When GeBi₄Te₇ (P-3m1, no. 164) (uniaxial [11-20] strain of +1.2%) is calculated with rev-vdW-DF2, the calculated energy band gap is 0.4 eV. Experimentally, unstrained GeBi4Te7 (P-3m1) has a band gap of 0.21 eV (powder, temperature dependence of resistivity in the intrinsic region).

When LiY₃Pd₂Cd₂ (R-3m, no. 166) is calculated with DFT-PBE, the D(E) averaged from about 0.2 eV below to about 0.2 eV above E_F is 0.862 states/eV per atom.

When ordered Ga₀.₂₅Al₀.₇₅As₀.₇₅Sb₀.₂₅ (Ima2, no. 46) is calculated with DFT-PBEsol, the average electron effective mass is 0.14 m₀.

When a two-dimensional structure of ordered W₀.₅Mo₀.₅Se₂ is calculated with DFT (r2SCAN), the electron affinity χ is 3.9 eV.

We ran DFT (r2SCAN) on Pt8GeSi7 (Pm) and found that its atomic volume is 15 Å^3/atom.

We ran DFT-PBE on CoPtPd₂Si₄ (Pm, no. 6) and found that its atomic volume is 14 Å^3/atom.

We ran rSCAN on ScBN₂ (P-62m, no. 189) and found that its D(E) averaged from about 0.4 eV below to about 0.4 eV above E_F is 0.213 states/eV per atom.

When Ag4AsF (R-3m) (at 10 GPa) is calculated with PW91, the D(E) averaged from about 0.2 eV below to about 0.2 eV above E_F is 0.164 states/eV per atom.

We ran DFT-PBEsol on Ti₂TaAl₃ (Pmmm, no. 47) (under biaxial strain of +3% in the (100) plane) and found that its longest Ta bond length in the first coordination shell is 2.888 angstrom and its perpendicular strain ε_⊥ along the (100) normal is -1.445 %.

When Co3Au (Pm-3m) (+4.5% uniaxial strain along [111], other dimensions held) is calculated with DFT-PBE, the D(E) averaged from about 0.2 eV below to about 0.2 eV above E_F is 1.049 states/eV per atom, the mean Fermi velocity ⟨v_F⟩ is 3.230 10⁵ m/s, the spin polarization near E_F is -73.63 % and the maximum site-projected spin moment is 1.797 μ_B.

When antifluorite Mg₂Pb is calculated with HSE06+D3(BJ), the calculated lowest direct bandgap is 0.705 eV.

When Cu2O (Pn-3m) (+3% uniaxial strain along [110]) is calculated with MACE-MPA-0 (machine-learned potential), the energy relative to the unstrained structure is 0.803 meV/atom and the stress along the uniaxial loading direction (positive for tension) is 0.636 GPa.

When AlGaP2 (P-4m2) (-2.25% uniaxial strain along [110]) is calculated with DFT-PBE, the atomic volume is 21 Å^3/atom.

When ZrZn₃ (Pm-3m, no. 221) is calculated with WC, the atomic volume is 16 Å^3/atom.

When FePdAgIn (F-43m, no. 216) is calculated with MACE-MPA-0 (machine-learned potential), the atomic volume is 17 Å^3/atom.

When MnPdOSe (Pm) (on the lattice of CrPdOSe) is calculated with DFT (LDA), the D(E) averaged from about 0.4 eV below to about 0.4 eV above E_F is 0.676 states/eV per atom and the maximum site-projected spin moment is 2.558 μ_B.

We ran MACE-MPA-0+D3(BJ) (machine-learned potential) on Rb₂Pd₃Se₄ (Fddd, no. 70) (under biaxial strain of -1.5% in the (001) plane) and found that its energy relative to the unstrained structure is 2.049 meV/atom and its mean in-plane stress (negative in compression) is -0.857 GPa.

We ran PET-OMAD-S (machine-learned potential) on ordered Sn₀.₅Si₁.₅GeC (P3m1, no. 156) and found that its bulk modulus B_0 is 105 GPa.

When YTiO₃ (R3c, no. 161) is calculated with DFT (r2SCAN), the D(E) averaged from about 0.2 eV below to about 0.2 eV above E_F is 0.266 states/eV per atom, the spin polarization near E_F is 99.98 % and the maximum site-projected spin moment is 0.621 μ_B. When YTiO3 (Pnma) is measured, the ordered moment is 0.77 μB (powder, for Ti, low temperature, neutron diffraction).

We ran rigid-ion Morse (force field) on CoNiO₂ (R-3m, no. 166) and found that its atomic volume is 9 Å^3/atom.

We ran DFT-PBE on Al₂AsBi (R3m, no. 160) and found that its atomic volume is 28 Å^3/atom.

When CdZn3S3Se (P3m1) is calculated with PET-MAD-S 1.6+D3(BJ) (machine-learned potential), the G_H is 26.35 GPa, the E_VRH is 70.13 GPa, the single-crystal elastic constant C11 is 104.4 GPa, the single-crystal elastic constant C12 is 52.25 GPa, the single-crystal elastic constant C13 is 43.87 GPa and the single-crystal elastic constant C33 is 134.1 GPa.

When M'-type YTaO₄ (under biaxial strain of +2% in the (010) plane) is calculated with DFT-PBEsol (remark: doubtful: the result may have an error that comes from the set-up or the analysis), the average electron effective mass is 1.73 m₀.

When Mn₆Ga₂CN (P4/mmm, no. 123) (uniaxial [001] strain of -1.5%) is calculated with DFT-PBE, the D(E) averaged from about 0.2 eV below to about 0.2 eV above E_F is 0.747 states/eV per atom, the spin polarization near E_F is -37.22 %, the maximum site-projected spin moment is 1.318 μ_B, the energy relative to the unstrained structure is 3.209 meV/atom and the stress along the uniaxial loading direction (positive for tension) is -6.538 GPa.

We ran DFT-PBEsol on WIrO₄ (Pmmm, no. 47) (remark: doubtful: it includes the strain energy of another functional's geometry) and found that its E_f is -1.4 eV atom⁻¹.

We ran rigid-ion Morse (force field) on ordered Zn₂Ge₀.₅Si₀.₅O₄ (I-4, no. 82) (uniaxial [110] strain of -1%) and found that its energy relative to the unstrained structure is 0.334 meV/atom and its stress along the uniaxial loading direction (positive for tension) is -0.898 GPa.

We ran SevenNet-l3i5+D3(BJ) (machine-learned potential) on ordered Cd₀.₅Zn₀.₅O (R3m, no. 160) (under biaxial strain of -0.5% in the (11-20) plane) and found that its energy relative to the unstrained structure is 0.346 meV/atom and its mean in-plane stress (negative in compression) is -0.772 GPa.

We ran DFT-PBEsol on Pb₂SnRuO₆ (P4/mmm, no. 123) (remark: doubtful) and found that its D(E) averaged from about 0.2 eV below to about 0.2 eV above E_F is 0.357 states/eV per atom and its maximum site-projected spin moment is 0.788 μ_B.

We ran DFT (r2SCAN) on HfRhGe (P-62m, no. 189) (under biaxial strain of -1% in the (0001) plane) and found that its perpendicular strain ε_⊥ along the (0001) normal is 1.141 %.

When ScGaSb₂ (P3m1, no. 156) is calculated with DFT-PBEsol (remark: doubtful), the average electron effective mass is 0.46 m₀.

We ran DFT-PBE on PdCo₂Ni (P2₁/m, no. 11) and found that its magnetization M is 1.1 μB per atom.

We ran DFT-PBE on CoNiZnSn (P4mm) (-1.2% biaxial strain in the (001) plane) and found that its perpendicular strain ε_⊥ along the (001) normal is 1.431 %.